Sc₆CN₂ (space group #12) by DFT (PBEsol) => volume 16 Å³ per atom
Ni₆Fe₅Mn (space group #65) by DFT (r2SCAN) => density of states within about 0.4 eV of the Fermi level 0.661 states/eV per atom, spin polarisation near the Fermi level -55.35 %, largest spin moment on one atom 3.581 μB
KCsGe₂Sb₂ (space group #156), in the CsKGe₂As₂ lattice by DFT (PBEsol) => median energy of the optical transitions 3.062 eV
Ca3Cu2Hg2P4 (space group P-3m1) by BEEF-vdW => bulk modulus 57 GPa
TiW₂S₆ (space group #187) by GFN1-xTB (tight binding) (remark: doubtful: it relaxed to a cell whose proportions differ from the given one's by over 8%; without LO-TO splitting) => top optical phonon 444 cm⁻¹
NiPO₄ (space group #109) by DFT (PBEsol) => net moment 0.2 μB per atom
KAgO2 (space group Cmcm) by SevenNet-l3i5 (machine-learned potential) => energy of formation -0.7 eV per atom
CdI₃ (space group #5) by DD-r²SCANH => onset of strong absorption (10 per μm) 3.756 eV, reflectance at 589 nm 13.37 %, refractive index at 589 nm 2.153, extinction coefficient at 589 nm 0.000, refractive index at 193 nm 1.807, extinction coefficient at 193 nm 0.844
PdS₂Br₆ (space group #2) by optB88-vdW (remark: doubtful) => mean electron mass 0.62 electron masses
AuIn2BiSe2 (space group I-4m2) by PET-MAD-S 1.6 (machine-learned potential) (remark: without LO-TO splitting) => top optical phonon 197 cm⁻¹
9R-BaGeO3 (space group R-3m) by HSE06+BSE => refractive index at 589 nm with excitons 2.010 [measured: BaGeO3 (hexagonal): refractive index 1.678 (at 589 nm, least principal value)]
TaYO₄ (space group #4) by HSE06@PBE => calculated band gap 5.0 eV [measured: TaYO4 (phase not stated): optical gap 5.1 eV (absorbance spectrum)]
AgCa₂LiCl₆ (space group #146) by PET-MAD-S 1.6 (machine-learned potential) => volume 25 Å³ per atom
cubic CaSiO₃ perovskite (space group #221), under uniaxial strain of -1.5% in the [001] direction by WC => volume 9 Å³ per atom [measured: unstrained CaSiO3 (P-1): volume 12.56 Å³/atom (diffraction)]
Ba₄AsTe₂I (space group #139) by PET-MAD-S 1.6 (machine-learned potential) => bulk modulus 28 GPa
MoTaSnS₆ (space group #156), at 1.5 GPa by hybrid DFT (HSE06) => density of states within about 0.2 eV of the Fermi level 0.211 states/eV per atom
Mo₂W₂SSe₇ (space group #156), (0001)-plane biaxial strain: +1.5%, cell clamped out of plane by GLLB-SC => hole mass (harmonic mean over directions) 1.192 m_e
K₂SI₃Br₃ (space group #42), +2.4% isotropic strain within the (001) plane by DFT (r2SCAN) => volume 36 Å³ per atom
Bi₂U (space group #62) by PBEsol+SOC => net moment 0.6 μB per atom
Zn₄TeSSe₂ (space group #8), under uniaxial strain of +2.4% in the [010] direction by HSE06@PBE => calculated band gap 1.9 eV
TiCoRuNb (space group #216) by DFT (PBEsol) (remark: not the ground state; without LO-TO splitting) => top optical phonon 243 cm⁻¹
CrCa₂O₃Br (space group #129) by PBEsol+DMFT (remark: not the ground state) => largest lasting moment of a d shell in the paramagnet 2.867 μB, largest instantaneous moment of a d shell 3.017 μB
MoV₂O₈ (space group #12) by LAK => calculated smallest direct gap 1.217 eV
Pt₈MoV (space group #83) by HSEsol => density of states within about 0.2 eV of the Fermi level 0.700 states/eV per atom
AlPt₂Pd₄La₂ (space group #12) by PET-OMat-S (machine-learned potential) => volume 19 Å³ per atom
Ag₂Te₂Se (space group #12) by DFT (PBEsol) => volume 25 Å³ per atom
C16H28CuN2O2 (space group C2/c), -2.25% biaxial strain in the (100) plane by HSE06+D3 => largest spin moment on one atom 0.693 μB
Al₂RuRh₄Cr (space group #123) by DFT (PBEsol) => density 9.629 g/cm³, mean distance to the nearest neighbour 2.618 Å, lattice constant a 3.857 Å, lattice constant c 7.172 Å, mean distance from the Ru site to its 8 nearest neighbours 2.664 Å
Bi₃Se₄ (space group #166) by rVV10 => energy of formation -0.3 eV per atom [measured: formation enthalpy -204.5 kJ/mol, or -0.3028 eV/atom (powder, 298 K, EMF of concentration cells)]
GaBPAs (space group #160) by DFT (r2SCAN) => hole mass (harmonic mean over directions) 0.220 m_e
Al₂Pt₂Lu (space group #129), under uniaxial strain of -2% in the [110] direction by DFT (r2SCAN) => volume 18 Å³ per atom
YGe₃ (space group #63), +2% isotropic strain within the (100) plane by DFT (LDA) => density of states within about 0.2 eV of the Fermi level 0.340 states/eV per atom